Calculated properties

Within r²SCAN, KLuS2 (potassium lutetium sulfide) (space group R-3m) is found to have a m_e* of 0.52 m₀. Within GGA-PBEsol, GaAlNAs (space group P3m1) is found to have a lattice parameter a of 3.563 Å, a cell length c of 5.996 Å, a crystallographic density D_x of 4.675 g/cc and a mean nearest-neighbour distance of 2.060 Å. Sn2BiTaO6 (space group Pmm2) was studied in GGA-PBEsol, where its m_e* equals 0.63 m₀. Within GGA-PBE, In3B2P3Sb2 (space group R3m) (at 4 GPa) is found to have a cell volume per atom of 21 Å^3/atom. NbBPb2 (space group R3m) was studied in WC, where its average DOS within approximately ±0.2 eV of the Fermi level equals 0.512 states/eV per atom and its ⟨v_F⟩ equals 4.796 10⁵ m/s. Within RPBE, NaLiSb2F12 (space group R-3m) (+0.8% biaxial strain in the (10-10) plane) is found to have a m_e* of 1.16 m₀. Sc2Ge3Te6 (space group R3m) (biaxially strained by +2% in the (0001) plane) was studied in rev-vdW-DF2, where its strain perpendicular to the (0001) plane equals -1.963 %. Within SevenNet-0 (machine-learned potential), L10 TiGa (biaxially strained by +2.4% in the (001) plane) is found to have a cell volume per atom of 16 Å^3/atom. Sr6N2BiAs (space group Fm-3m) was studied in GGA-PBE, where its computed minimum direct band gap equals 0.365 eV. Nowotny–Juza lithium zinc phosphide (biaxially strained by +2% in the (001) plane) was studied in GGA-PBEsol (remark: doubtful: the result may have an error that comes from the set-up or the analysis), where its m_e* equals 0.33 m₀. Within MACE-MPA-0+D3(BJ) (machine-learned potential), FeSi-type RuGe (biaxially strained by +1.5% in the (001) plane) is found to have a cell volume per atom of 14 Å^3/atom. Experimentally, ThNi2 (P6/mmm) has a volume of 17.34 Å³/atom (diffraction). AlB2-type ThNi2 was studied in LDA, where its cell volume per atom equals 17 Å^3/atom. Within LDA, TaNbW5Mo (space group R3m) (biaxially strained by +1.6% in the (0001) plane) is found to have a computed E_gap of 0.0 eV. L12 Ni3Pt was studied in r²SCAN, where its cell volume per atom equals 12 Å^3/atom. Within GGA-PBEsol, In2AlGaO6 (space group R3) (+2.4% biaxial strain in the (0001) plane) is found to have a computed minimum direct band gap of 2.000 eV. Ga5AlN6 (space group R3) was studied in GFN1-xTB (tight binding) (remark: without LO-TO splitting), where its highest optical phonon frequency at Γ equals 500 cm-1.